Computed values

Rb5Ni4O9 (#44); r²SCAN; formation energy -1.24 eV/atom
LaPdAuInBi (#129); GGA-PBE; formation energy -0.62 eV/atom
defect chalcopyrite cadmium thiogallate (#82); vdW-DF3-opt2; formation energy -0.72 eV/atom
Rb2CrF6 (#164); r2SCAN+U; formation energy -2.98 eV/atom
Cu3GaHfSe4 (#215); r²SCAN; formation energy -0.48 eV/atom
BaAc2S4 (#122); r²SCAN; formation energy -2.53 eV/atom
TlHgSbTe3 (Cmcm); r2SCAN+rVV10; formation energy -0.20 eV/atom
MnTi3O6 (#1); r2SCAN+U; formation energy -2.98 eV/atom
tetragonal platinum(II) sulfide; r2SCAN+D4; formation energy -0.55 eV/atom; vs expt.: formation enthalpy -81.6 kJ/mol (cooperite)
orthorhombic BaBr2 (Pnma); r²SCAN; formation energy -2.55 eV/atom; vs expt.: formation enthalpy -755.3 kJ/mol (298 K)
BaZrF6 (barium hexafluorozirconate) (#176); r2SCAN+rVV10; formation energy -4.10 eV/atom
Mg3Ru (#221); r²SCAN; formation energy 0.05 eV/atom
Cs2MoF4 (#123); r2SCAN+U; formation energy -2.69 eV/atom
NaLuHgF6 (#143); PBE0; formation energy -3.03 eV/atom
Li2SrAs2 (P4/mmm); r2SCAN+rVV10; formation energy -0.92 eV/atom
alpha-KNO3 (Pnma); GGA-PBE; formation energy -1.01 eV/atom; vs expt.: formation enthalpy -494.5 kJ/mol (298.15 K, National Bureau of Standards evaluation of thermochemical measurements)
Sr2SiO4 (strontium orthosilicate) (#139); GGA-PBE; formation energy -2.78 eV/atom; vs expt.: Sr2SiO4 (phase not stated): formation enthalpy -2304.5 kJ/mol, or -3.4121 eV/atom (298 K)
Ca3MnSbF5 (#129); r2SCAN+U; formation energy -3.30 eV/atom
KNi3P (I4mm); r2SCAN+rVV10; formation energy 0.01 eV/atom
CuCr2S4 (copper thiochromite) (#10); GGA-PBE; formation energy -0.55 eV/atom
Rb2PH2 (#8); r²SCAN; formation energy -0.35 eV/atom
MgTe (magnesium telluride) (#194); HSE; formation energy -0.99 eV/atom; vs expt.: MgTe (wurtzite, P63mc): formation enthalpy -209.2 kJ/mol (298 K)
ScRh4Al4Si4 (#139); GGA-PBE; formation energy -0.66 eV/atom
TlAg3Te2 (#40); GGA-PBE; formation energy -0.11 eV/atom